{"formula": "PtRh₃Y₄", "sg": "P4/mmm, No. 123", "xc": "DFT-PBEsol", "calculated band gap [eV]": 0.00}
{"formula": "CoNiPd₂Sb₈", "sg": "P1̄, No. 2", "xc": "DFT-HSE06", "calculated band gap [eV]": 0.00}
{"formula": "C6H16B2Cl4N2", "sg": "P-1", "case": "+3% biaxial strain in the (001) plane", "xc": "rVV10", "calculated band gap [eV]": 5.68}
{"formula": "HfNb₃Pt₈", "sg": "Immm, No. 71", "xc": "DFT-PBEsol", "calculated band gap [eV]": 0.00}
{"formula": "ordered Mo₀.₅W₀.₅Pt₃Ge₄", "sg": "R3, No. 146", "xc": "DFT-HSE06", "calculated band gap [eV]": 0.00}
{"formula": "wurtzite CdS", "sg": "P63mc", "case": "-0.5% uniaxial strain along [1-100]", "xc": "DD-r2SCANH", "calculated band gap [eV]": 2.53, "lab value": "unstrained CdS (P63mc): band gap 2.58 eV (at 1.3 K)"}
{"formula": "C₃₂H₃₄N₂O₂S₂", "sg": "P1̄, No. 2", "xc": "HSE06+D3(BJ)", "calculated band gap [eV]": 1.20}
{"formula": "MgPbTe₆Zn₄", "sg": "P3m1, No. 156", "case": "lattice parameters set to MgHgZn₄Te₆ values", "xc": "GW (G0W0 from r2SCAN)", "calculated band gap [eV]": 1.55}
{"formula": "MoSi2", "sg": "P4/mmm", "xc": "DFT-HSE06", "calculated band gap [eV]": 0.00}
{"formula": "CoNi₂Se₄", "sg": "C2/m, No. 12", "case": "(010) in-plane biaxial strain of +1%", "xc": "vdW-DF-cx", "calculated band gap [eV]": 0.00}
{"formula": "Hf2MnIr2NiAl2", "sg": "P-4m2", "xc": "DFT (LDA)", "calculated band gap [eV]": 0.00}
{"formula": "C₄SiTa₂Ti", "sg": "P3m1, No. 156", "case": "(101̄0) in-plane biaxial strain of +2%", "xc": "AM05", "calculated band gap [eV]": 0.00}
{"formula": "CaLu₂O₄", "sg": "Fd3̄m, No. 227", "xc": "MN15", "calculated band gap [eV]": 6.38}
{"formula": "Fe3Ni7", "sg": "C2/m", "case": "+1.5% biaxial strain in the (001) plane", "xc": "DFT-PBEsol", "calculated band gap [eV]": 0.00}
{"formula": "Mn4Co5", "sg": "I4/mmm", "xc": "r2SCAN+rVV10", "calculated band gap [eV]": 0.00}
{"formula": "RbHg2GaTe4", "sg": "I222", "case": "on the lattice of RbHg2InTe4", "xc": "evGW@r2SCAN", "calculated band gap [eV]": 2.55}
{"formula": "C₁₀H₅Cl₂NO₂", "sg": "P1̄, No. 2", "xc": "evGW0@r2SCAN", "calculated band gap [eV]": 5.44}
{"formula": "GdTe₂", "sg": "P4/nmm, No. 129", "xc": "N12-SX", "calculated band gap [eV]": 0.00}
{"formula": "Pd₅SY", "sg": "P4/mmm, No. 123", "xc": "DFT-HSE06", "calculated band gap [eV]": 0.00}
{"formula": "HfTa2NiSi4", "sg": "Pmm2", "case": "at 3 GPa", "xc": "HSE12s", "calculated band gap [eV]": 0.00}
{"formula": "α-O₇V₂Zn₂", "sg": "C2/c, No. 15", "xc": "DFT-r2SCAN", "calculated band gap [eV]": 2.75}
{"formula": "Cs₂F₄HfI₂", "sg": "I4/mmm, No. 139", "xc": "DFT (LDA)", "calculated band gap [eV]": 4.54}
{"formula": "LaPb2TaO6", "sg": "I4/m", "xc": "DFT-r2SCAN", "calculated band gap [eV]": 1.97}
{"formula": "Hf4Ru5Zn", "sg": "P4/mmm", "case": "at 10 GPa", "xc": "PBEsol+DMFT", "calculated band gap [eV]": 0.00}
{"formula": "LiZrNiIn", "sg": "P-43m", "xc": "HISS+SOC", "calculated band gap [eV]": 0.00}
{"formula": "Al₃Cu₂Sc", "sg": "P6/mmm, No. 191", "xc": "DFT-r2SCAN", "calculated band gap [eV]": 0.00}
{"formula": "Pd₇V₃", "sg": "C2/m, No. 12", "case": "non-spin-polarized", "xc": "DFT-r2SCAN", "calculated band gap [eV]": 0.00}
{"formula": "Ge₂Hf₂Nb", "sg": "P4/mbm, No. 127", "xc": "DFT-r2SCAN", "calculated band gap [eV]": 0.00}
{"formula": "In₄Ni", "sg": "Im3̄m, No. 229", "xc": "DFT-r2SCAN", "calculated band gap [eV]": 0.00}
{"formula": "Sc2FeGaC", "sg": "P4/mmm", "xc": "HISS", "calculated band gap [eV]": 0.00}
{"formula": "GaMn₂Ru", "sg": "P4/mmm, No. 123", "case": "pressurized to 2 GPa", "xc": "DFT-PBEsol", "calculated band gap [eV]": 0.00}
{"formula": "MgRhSi₂", "sg": "P2₁/m, No. 11", "xc": "DFT-HSE06", "calculated band gap [eV]": 0.00}